Crystal; Symmetry; Method; ΔHf [eV atom⁻¹]; experimental value
Pt₂Al₃; #164; MS2; -0.99; formation enthalpy = -475 kJ/mol (quoted from the de Boer and Pretorius compilations)
CoPS₃; #12; DFT-PBEsol; -0.31; -